compound & symmetry & system & theory & result & measured \\
\hline
Sc3Bi2Se & Fddd, No. 70 & - & r²SCAN with the coupling to phonons & Sommerfeld coefficient γ in r2SCAN 7.54 mJ/(mol K²) & - \\
LiGe3SbTe5 & R3m & temperature: 600, bands: hse06, carriers: holes, doping: 19 & strained cells' levels (r²SCAN, without spin-orbit coupling) & holes' deformation potential 4.0 eV & - \\
MnNb3S6 & P6322, No. 182 & (0001) surface plane & DFT (r2SCAN) & work function 4.0 eV & - \\
lanarkite-type Pb2MoO5 & - & - & DFT (r2SCAN) & formation energy -1.8 eV/atom & formation enthalpy = -1274 kJ/mol (298.15 K, solution calorimetry) \\
Ba2Sr3Pd & Cmcm, No. 63 & (001) surface plane & DFT (PBEsol) & work function 2.4 eV & - \\
AgMg2GaS4 & I-42m & temperature: 300, mass of: Mg, mass: 86.6 & Boltzmann equation in the hybrid HSE06, with Mg's mass set to 86.6 & mean lattice thermal conductivity at 300 K by the Boltzmann equation in HSE06, with one element's mass changed 3.98 W/(m K); lattice thermal conductivity in its best direction at 300 K by the Boltzmann equation in HSE06, with one element's mass changed 4.12 W/(m K); lattice thermal conductivity in its worst direction at 300 K by the Boltzmann equation in HSE06, with one element's mass changed 3.92 W/(m K); ratio of the best direction's lattice thermal conductivity to the worst's at 300 K by the Boltzmann equation in HSE06, with one element's mass changed 1.05; mean lattice thermal conductivity with one isotope of each element at 300 K by the Boltzmann equation in HSE06, with one element's mass changed 4.05 W/(m K); mean width of the phonons, as a share of their frequency, at 300 K by the Boltzmann equation in HSE06, with one element's mass changed 1.67 % & - \\
YPt8As2 & C2/m, No. 12 & - & DFT (r2SCAN) & plasma energy in r2SCAN 3.47 eV; resistivity at 300 K of a square wire 8 nm wide in r2SCAN 46.6 μΩ cm; phonon-limited resistivity at 77 K by Ziman's formula in r2SCAN 11.06 μΩ cm; Drude lifetime of the electrons at 300 K in r2SCAN 7.9 fs; rise of the phonon-limited resistivity with temperature at 300 K 0.344 % per K; ratio of the highest to the lowest resistivity by direction in r2SCAN 2.68 & - \\
wurtzite GaN & - & - & DFT (r2SCAN) & density 6.09 g/cm³; energy above competing phases -625 meV/atom; cohesive energy 4.44 eV/atom & density = 6.11 g/cm³, cohesive energy = 206 kcal/mol \\